DFT results

tetragonal VNiMg14O16 (P4/mmm, No. 123)
functional: r2SCAN+U
electron density-of-states effective mass: 14 m0
300 K effective density of conduction-band states N_C: 1.2e+21 cm⁻³
energy distance to the next-lowest conduction band with the same spin orientation: 0.03 eV
m*_DOS,h: 27 m0
effective DOS N_v (T = 300 K): 3.6e+21 cm⁻³
energy separation to the next valence band of the same spin: 0.00 eV

Hf2Ti2N3 (C2/m)
functional: r2SCAN
mean imaginary part of the interband dielectric function from 800 to 2500 nm: 33

tetragonal PtVZr2N (P4/mmm, No. 123)
functional: r2SCAN
reflectance at 450 nm: 50 %
reflectance at 550 nm: 52 %
reflectance at 633 nm: 50 %
reflectance at 650 nm: 50 %

tetragonal NiCuTl2Cl6 (I4/mmm, No. 139)
functional: r2SCAN+U
electron density-of-states effective mass: 8.0 m0
300 K effective density of conduction-band states N_C: 5.7e+20 cm⁻³
energy distance to the next-lowest conduction band with the same spin orientation: 1.29 eV
effective hole mass: 1.8 m0
m*_DOS,h: 8.5 m0
effective DOS N_v (T = 300 K): 6.3e+20 cm⁻³

monoclinic WCoCa2O6 (C2/m, No. 12)
functional: r2SCAN+U
average spin moment per Co atom including induced moments: 3 μ_B

CaAlSn2 (I4/mmm)
functional: r2SCAN
3p orbital population per Al atom (occupied states): 2.0
mean energy of the filled aluminum 3p states measured from the Fermi level: -4.43 eV
5s orbital population per Sn atom (occupied states): 1.5
mean energy of the filled tin 5s states measured from the Fermi level: -7.02 eV
5p orbital population per Sn atom (occupied states): 3.1
mean energy of the filled tin 5p states measured from the Fermi level: -2.45 eV

ScTiPd4Al2 (P4/mmm)
functional: r2SCAN
3d orbital population per Sc atom (occupied states): 1.7
mean energy of the filled scandium 3d states measured from the Fermi level: -2.84 eV
3d orbital population per Ti atom (occupied states): 2.7
mean energy of the filled titanium 3d states measured from the Fermi level: -2.36 eV
4d orbital population per Pd atom (occupied states): 9.3
mean energy of the filled palladium 4d states measured from the Fermi level: -3.84 eV

monoclinic YLa2CaAs4 (P2/m, No. 10)
functional: r2SCAN+rVV10
ΔE_f: -1.61 eV per atom

cubic ReTl2Cl6 (Fm-3m, No. 225)
functional: r2SCAN+rVV10
maximum local spin magnetic moment μ_spin within a sphere: 1.78 μ_B

hexagonal Tl3Er5 (P63/mcm, No. 193)
functional: r2SCAN
ρλ product along the least favorable axis: 34.9 ×10⁻¹⁶ Ω m²

monoclinic AuBa6As2N (P21/c, No. 14)
functional: r2SCAN+rVV10
atomic volume: 34.9 Å^3/atom

Hf8ON2 (C2/m)
functional: r2SCAN
unscreened Drude plasma frequency ħω_p: 2.52 eV
lowest unscreened intraband plasma energy over electric-field directions: 2.44 eV
energy of the lowest-lying plasmon: 17.92 eV
total solar absorptance of an opaque surface: 48 %
fraction of daylight transmitted by a 10-nm-thick film: 29 %
width of the photon-energy range with hyperbolic dispersion: 0.00 eV

tetragonal In3Ba5 (P4/ncc, No. 130)
functional: r2SCAN
volume magnetization μ_0M: 0.022 T
spin polarization P at the Fermi energy: 62 %

hexagonal pentamolybdenum trisilicide
functional: r2SCAN
G: 125 GPa
modulus of elasticity: 322 GPa
Poisson coefficient: 0.29
mass density: 8.13 g/cm³
modulus of hydrostatic compression: 250 GPa
elastic anisotropy (universal index): 0.08
experiment: density = 8.17 g/cm³ (hexagonal, stabilized by carbon); Mo5Si3 (I4/mcm): shear modulus = 126 GPa (single crystal, average of single-crystal elastic constants), Young's modulus = 323 GPa, Poisson's ratio = 0.278 (single crystal, average of single-crystal elastic constants), bulk modulus = 242 GPa (single crystal, average of single-crystal elastic constants)

TlAg2IrCl6 (R-3)
functional: r2SCAN+rVV10
E_hull: 37 meV per atom
cohesive energy of the solid: 3.21 eV per atom
mass density: 5.35 g/cm³
formation energy per atom including spin-orbit coupling: -0.779 eV per atom

Ti8Sn (I4/mmm)
functional: r2SCAN
stiffness coefficient c11: 200 GPa
stiffness coefficient c12: 39.6 GPa
stiffness coefficient c13: 97.5 GPa
stiffness coefficient c33: 131 GPa
stiffness coefficient c44: 97.8 GPa
stiffness coefficient c66: 10.4 GPa

trigonal PaInTlCl6 (P-31c, No. 163)
functional: r2SCAN+rVV10
electron density-of-states effective mass: 14 m0
300 K effective density of conduction-band states N_C: 1.4e+21 cm⁻³
energy distance to the next-lowest conduction band with the same spin orientation: 0.00 eV
energy of the opposite-spin conduction band minimum above the CBM: 0.34 eV
m*_DOS,h: 22 m0
effective DOS N_v (T = 300 K): 2.5e+21 cm⁻³

monoclinic Pt8PdW2 (C2/m, No. 12)
functional: r2SCAN
absorptive part of the interband relative permittivity at 0.5 eV: 151
absorptive part of the interband relative permittivity at 0.75 eV: 94
absorptive part of the interband relative permittivity at 1 eV: 68
absorptive part of the interband relative permittivity at 1.25 eV: 57
absorptive part of the interband relative permittivity at 1.5 eV: 45
absorptive part of the interband relative permittivity at 2 eV: 31

tetragonal Ru2LaBaGe2 (P4mm, No. 99)
functional: r2SCAN
g(E_F): 0.61 per eV per atom

monoclinic cesium yttrium diphosphate (P21/c, No. 14)
functional: r2SCAN
E_hull: 0.0 meV per atom
cohesive energy of the solid: 5.78 eV per atom
mass density: 3.54 g/cm³

trigonal AlNi6La2 (P-3m1, No. 164)
functional: r2SCAN
absorptive part of the interband relative permittivity at 3 eV: 14
absorptive part of the interband relative permittivity at 5 eV: 8.4

tetragonal CoFe6Ge (P4/mmm, No. 123)
functional: r2SCAN
4p orbital population per Ge atom (occupied states): 3.4
mean energy of the filled germanium 4p states measured from the Fermi level: -4.61 eV

monoclinic C7H19Cl2N3OPtS (Cc, No. 9)
functional: r2SCAN+rVV10
abs(C_Q) for S: 14.6 MHz
highest S NQR frequency: 7.64 MHz

cubic InIrCoZr (F-43m, No. 216)
functional: r2SCAN
K_0: 174 GPa